Computed values

crystal  symmetry  case  theory  remark  result  expt.
trigonal Mg₃Nb₆O₁₁  P3̄m1, No. 164  +1.5% biaxial strain in the (10-10) plane, other dimensions held  GW (G0W0@r2SCAN)  -  theoretical band gap 1.15 eV  -
BiFeO3  P4mm  -1.5% uniaxial strain along [100]  r2SCAN+rVV10  -  V/N 12.9 Å3/atom  unstrained BiFeO3 (R3c): volume 12.47 Å³/atom (295 K, diffraction)
orthorhombic Mo₅V₃  Cmmm, No. 65  -  DFT (LDA)  doubtful: it includes the strain energy of another functional's geometry  ΔHf -0.11 eV atom⁻¹  -
tetragonal BaSr₂SnO  P4/mmm, No. 123  -  MS1  -  ΔHf -1.52 eV atom⁻¹  -
tetragonal SrZnIn₃  I4mm, No. 107  -  r2SCAN+D3(BJ)+SOC  -  DOS within ~0.2 eV of EF 0.227 states/eV per atom  -
monoclinic CsK₂Cr₃Te₆  C2/m, No. 12  spins ferromagnetic  optPBE-vdW  -  net spin moment 0.75 μB/atom  -
1T-vanadium ditelluride  -  -  TM  -  theoretical band gap 0.00 eV  -
RuCo2NiRhAl5  Amm2  -  DFT-PBEsol  -  V/N 12.2 Å3/atom  -
orthorhombic Fe₂YO  Imma, No. 74  -1.5% uniaxial strain along [010]  DFT-PBEsol  -  largest O–ligand distance in the first coordination shell 1.929 Å; average transverse strain 0.488 %  -
Hf3NbCN3  Amm2  -1.5% biaxial strain in the (001) plane, other dimensions held  DFT-HSE06  -  DOS within ~0.2 eV of EF 0.240 states/eV per atom; total energy per atom referenced to zero strain 12.55 meV per atom; mean in-plane stress σ∥ (positive = tensile) -12.18 GPa  -
orthorhombic AgS₂TaO₇  Cmcm, No. 63  -  r2SCAN+D3(BJ)  -  theoretical minimum direct energy gap 2.546 eV  -
monoclinic MgZnPb₄Sn₂Se₄S₄  Pm, No. 6  at 4 GPa  DFT-PBEsol  -  largest Se–ligand distance in the first coordination shell 3.026 Å; relative volume variation -6.942 %  -
rhombohedral Ag₂MnWO₆  R3, No. 146  -  PBE0-1/3  -  net spin moment 0.30 μB/atom  -
Cu4Sb4Se3STe4  Pm  -2% biaxial strain in the (001) plane  r2SCAN+D3(BJ)  -  V/N 24.5 Å3/atom  -
trigonal NaLiTa₂S₄  P3̄m1, No. 164  -  TM  -  V/N 16.3 Å3/atom  -
HgCd5Se3Te3  Pm  -  SevenNet-0 (machine-learned potential)  -  V/N 33.3 Å3/atom  -
orthorhombic Rh₂NiCuAl₄  Amm2, No. 38  at 10 GPa  DFT-HSE06  -  V/N 12.2 Å3/atom  -
tetragonal Ta₆WMo  I4/mmm, No. 139  -0.5% biaxial strain in the (110) plane  DFT-r2SCAN  -  V/N 17.3 Å3/atom  -
Pd3In  Fm-3m  -  optB86b-vdW  -  ΔHf -0.41 eV atom⁻¹  Pd3In (I4/mmm): formation enthalpy -212.6 kJ/mol (powder, 320 K, liquid-tin solution calorimetry)
hexagonal tungsten trioxide  P6/mmm, No. 191  +2.25% shear strain between [1-100] and [0001]  DFT-r2SCAN  -  total energy per atom referenced to zero strain 1.508 meV per atom; shear stress 1.431 GPa  -
monoclinic Sn₂PtS₆  C2/m, No. 12  -  rev-vdW-DF2  -  electron band mass 0.44 m_0  -
trigonal Cs₂LiCrH₆  P3̄m1, No. 164  spins ferromagnetic  DFT-PBEsol  -  V/N 16.3 Å3/atom  -
rhombohedral BaVF₆  R3̄m, No. 166  -  DFT-PBEsol  -  V/N 14.0 Å3/atom  -
tetragonal ZnAt₂  I4̄2d, No. 122  -  HISS  -  theoretical minimum direct energy gap 3.125 eV; mh* (harmonic average over directions) 0.543 m_0; G_Hill 5.44 GPa; Young's modulus (Voigt–Reuss–Hill average) 13.06 GPa; elastic constant C11 12.47 GPa; elastic constant C12 0.51 GPa  -
hexagonal Mg₂Y₂O₅  P6₃/mmc, No. 194  on the lattice of Mg2Sc2O5  MACE-MPA-0 (machine-learned potential)  -  bulk elastic modulus 213 GPa  -
monoclinic ZrSn₂PtSe₈  P2/m, No. 10  -  HSE12  -  theoretical minimum direct energy gap 1.181 eV  -
monoclinic In₂Sb₂S₃Te₃  P2/m, No. 10  +2.4% shear strain between [100] and [010]  r2SCAN+D3(BJ)  -  nearest-neighbor distance averaged over all atoms 2.706 Å; shortest bond length from S to its first coordination sphere 2.528 Å; largest S–ligand distance in the first coordination shell 3.111 Å  -
cubic Cr₃Co  Pm3̄n, No. 223  -  mBEEF  -  net spin moment 0.67 μB/atom  -
CCl3F3Si  C2/m  -  rVV10  -  mh* (harmonic average over directions) 2.445 m_0  -
β-bismuth niobate  -  -0.5% biaxial strain in the (010) plane  PET-OMat-S (machine-learned potential)  -  total energy per atom referenced to zero strain 0.381 meV per atom; mean in-plane stress σ∥ (positive = tensile) -0.832 GPa  -
orthorhombic LaLu₂TaO₇  Cmcm, No. 63  -0.75% biaxial strain in the (001) plane  DFT-HSE06  -  theoretical band gap 5.13 eV  -
L12 TaCo₃  Pm3̄m, No. 221  +1.5% uniaxial strain along [111]  rMS-RPBEl  -  DOS within ~0.2 eV of EF 0.665 states/eV per atom; ⟨vF⟩ 2.994 10⁵ m/s; total energy per atom referenced to zero strain 3.631 meV per atom; stress along the uniaxial loading direction (positive for tension) 6.749 GPa  -